Cu2CoScO5 in C2/m
functional: r2SCAN+U
remark: the magnetic order is undecided
total magnetic moment per atom: 0.3 μB per atom

hexagonal K<sub>7</sub>P<sub>3</sub> in P6<sub>3</sub>/mmc, nonmagnetic calculation
functional: r2SCAN+rVV10
ΔE<sub>f</sub>: -0.4 eV/atom

monoclinic FeMoF<sub>6</sub> in P2/c
functional: r2SCAN+U
ρ: 4.16 g/cm^3
formation energy with respect to competing phases: 8 meV per atom

monoclinic Nb<sub>3</sub>V<sub>2</sub>Te<sub>4</sub> in P2/m
functional: r2SCAN meta-GGA
ρ: 5.26 g/cm^3
formation energy with respect to competing phases: 78 meV per atom
cohesive energy: 4.64 eV/atom
total density of states (TDOS) at E<sub>F</sub>: 0.28 per eV per atom

orthorhombic FeO in Ama2
functional: r2SCAN+U
maximum magnetic moment on an individual atom: 3.31 Bohr magnetons
saturation magnetization: 0.00 T
energy advantage of parallel spin alignment over the best alternative arrangement: -71.1 meV per magnetic atom
lab value: FeO (Fm-3m): ordered moment = 4.03 μB (for Fe, for the composition Fe₀.₉₉O, at 8 K, by neutron diffraction, on a powder)

triclinic MnFeSnSe<sub>3</sub> in P-1
functional: r2SCAN+rVV10
maximum magnetic moment on an individual atom: 4.34 Bohr magnetons
saturation magnetization: 0.00 T
energy advantage of parallel spin alignment over the best alternative arrangement: -119 meV per magnetic atom

orthorhombic Ca<sub>2</sub>TaO<sub>4</sub> in Pnnm, nonmagnetic calculation
functional: r2SCAN meta-GGA
mean atomic volume: 13 A^3/atom

cubic Ni<sub>6</sub>MoO<sub>8</sub> in Fm-3m
functional: r2SCAN+U
ΔE<sub>f</sub>: -1.3 eV/atom

romarchite (SnO)
functional: r2SCAN+U+rVV10
shear modulus: 29.8 GPa
Young's modulus: 73.6 GPa

monoclinic Ca<sub>2</sub>PtGeP<sub>4</sub> in C2/c
functional: r2SCAN meta-GGA
ρ: 4.59 g/cm^3
formation energy with respect to competing phases: 225 meV per atom
cohesive energy: 4.14 eV/atom

Cu5Cr2TiO8 in C2/m
functional: r2SCAN+U
mean atomic volume: 11 A^3/atom

trigonal Ca<sub>3</sub>Zn<sub>2</sub>S<sub>5</sub> in P3m1, (10-14) slab
functional: r2SCAN meta-GGA
remark: may be polar
E<sub>surf</sub>: 0.5 J/m²

Li5AsO in Ama2
functional: HSE06 hybrid DFT
computed bandgap energy: 2.3 eV

CaPd5C3 in P-1
functional: r2SCAN meta-GGA
remark: the magnetic order is undecided
maximum magnetic moment on an individual atom: 0.19 Bohr magnetons
saturation magnetization: 0.02 T
magnitude of the spin polarization at the Fermi level: 9 %
energy advantage of parallel spin alignment over the best alternative arrangement: 0.0 meV per magnetic atom

tetragonal Li<sub>4</sub>MgTiGa<sub>2</sub> in P-4m2
functional: DFT (PBEsol)
ρ: 3.13 g/cm^3
formation energy with respect to competing phases: 90 meV per atom
total density of states (TDOS) at E<sub>F</sub>: 0.29 per eV per atom

orthorhombic PtMoO<sub>5</sub> in Cmcm
functional: r2SCAN+rVV10
total magnetic moment per atom: 0.0 μB per atom

triclinic Ba<sub>3</sub>RuP<sub>3</sub> in P1
functional: r2SCAN meta-GGA
mean atomic volume: 28 A^3/atom

tetragonal Au<sub>2</sub>GeMoO<sub>6</sub> in P4/nmm
functional: r2SCAN meta-GGA
computed bandgap energy: 1.1 eV

cubic Cs<sub>2</sub>CdGe<sub>4</sub> in F-43m
functional: r2SCANh
total magnetic moment per atom: 0.0 μB per atom

triclinic Cu<sub>2</sub>WO<sub>6</sub> in P-1
functional: r2SCAN meta-GGA
ΔE<sub>f</sub>: -1.3 eV/atom

tetragonal NaAlO<sub>2</sub> in I-42d
functional: HSE06 hybrid DFT
computed bandgap energy: 6.0 eV

tetragonal Be<sub>4</sub>SiC<sub>3</sub> in I-4m2
functional: r2SCAN meta-GGA
ΔE<sub>f</sub>: -0.2 eV/atom

Mn4Co4Ni in P-3m1, (01-11) surface
functional: r2SCAN meta-GGA
E<sub>vac</sub> − E<sub>F</sub>: 3.6 eV

Mn2WF7 in C2
functional: r2SCAN+U
shear modulus: 17 GPa
Young's modulus: 47 GPa